First-principles data

When AgCoO2 (P4/mmm) (at 8 GPa) is calculated with DFT-PBE (remark: not the ground state), the cell length a is 3.072 Å, the length of lattice vector c is 4.588 Å, the density ρ is 7.625 g cm⁻³, the nearest-neighbor distance averaged over all atoms is 2.172 Å, the minimum distance from Ag to its nearest neighbors is 2.172 Å and the longest Ag bond length in the first coordination shell is 2.294 Å.
We ran PBE+U on BaCo2Ge2O8 (P1) and found that its cell length a is 5.469 Å, its lattice constant b is 5.532 Å and its length of lattice vector c is 8.234 Å.
We ran DFT-PBE on Ge5Si3 (P3m1) (under an applied pressure of 2 GPa) and found that its cell length a is 3.951 Å, its length of lattice vector c is 12.98 Å, its density ρ is 4.235 g cm⁻³, its nearest-neighbor distance averaged over all atoms is 2.410 Å, its minimum distance from Si to its nearest neighbors is 2.375 Å and its longest Si bond length in the first coordination shell is 2.418 Å.
In the lab, SiO2 (C2221) shows a = 5.034, b = 8.755, c = 8.212 Å (diffraction, on the paper's own axes) and a density of 2.26 g/cm³ (α-tridymite). When orthorhombic tridymite (SiO2) (C2221) is calculated with DFT-PBEsol, the cell length a is 5.001 Å, the lattice constant b is 8.877 Å, the length of lattice vector c is 8.315 Å, the density ρ is 2.162 g cm⁻³, the nearest-neighbor distance averaged over all atoms is 1.615 Å and the minimum distance from Si to its nearest neighbors is 1.610 Å.
We ran PBE+U on NaYCr2O6 (Pmn21) and found that its cell length a is 7.462 Å, its lattice constant b is 5.484 Å and its length of lattice vector c is 5.246 Å.
Measurements on TiSi2 (Fddd) find a = 4.8, b = 8.268, c = 8.552 Å (diffraction, on the paper's own axes) and a density of 4.07 g/cm³. We ran DFT-PBE on C54 TiSi2 and found that its cell length a is 4.808 Å, its lattice constant b is 8.271 Å, its length of lattice vector c is 8.559 Å, its density ρ is 4.061 g cm⁻³, its nearest-neighbor distance averaged over all atoms is 2.542 Å and its minimum distance from Ti to its nearest neighbors is 2.557 Å.
When TiNiSi4 (R-3m) is calculated with DFT-PBEsol, the cell length a is 3.642 Å, the length of lattice vector c is 22.63 Å, the density ρ is 4.195 g cm⁻³ and the nearest-neighbor distance averaged over all atoms is 2.352 Å.
When Li13Sn5 (P-3m1) is measured, a = 4.7, c = 17.12 Å (diffraction) and the density is 3.46 g/cm³. We ran DFT-r2SCAN on Li13Sn5 (P-3m1) and found that its cell length a is 4.687 Å, its length of lattice vector c is 17.03 Å, its density ρ is 3.504 g cm⁻³, its nearest-neighbor distance averaged over all atoms is 2.799 Å, its minimum distance from Li to its nearest neighbors is 2.763 Å and its longest Li bond length in the first coordination shell is 3.391 Å.
We ran DFT-r2SCAN on Ga2In2AsSb3 (Pm) and found that its cell length a is 7.640 Å, its lattice constant b is 4.409 Å, its length of lattice vector c is 7.646 Å, its density ρ is 5.532 g cm⁻³, its nearest-neighbor distance averaged over all atoms is 2.610 Å and its ∠(a, c) of the conventional cell is 109.4 degrees.
When GaB5N4P2 (Cm) is calculated with PBE+D3(BJ), the cell length a is 14.63 Å, the lattice constant b is 2.806 Å, the length of lattice vector c is 9.021 Å, the density ρ is 2.701 g cm⁻³, the nearest-neighbor distance averaged over all atoms is 1.572 Å and the ∠(a, c) of the conventional cell is 126.7 degrees.
When CdIn2SnO6 (P-6m2) is calculated with DFT-r2SCAN, the cell length a is 3.558 Å, the length of lattice vector c is 12.54 Å, the density ρ is 6.722 g cm⁻³ and the nearest-neighbor distance averaged over all atoms is 2.069 Å.
Experiment gives PdSb2 (Pa-3) a = 6.45 Å (C2 (pyrite type), diffraction) and a density of 8.625 g/cm³ (pyrite, 298 K). We ran DFT-PBEsol on PdSb2 (Pa-3) and found that its cell length a is 6.461 Å, its density ρ is 8.616 g cm⁻³, its nearest-neighbor distance averaged over all atoms is 2.674 Å, its minimum distance from Pd to its nearest neighbors is 2.674 Å and its longest Pd bond length in the first coordination shell is 2.674 Å.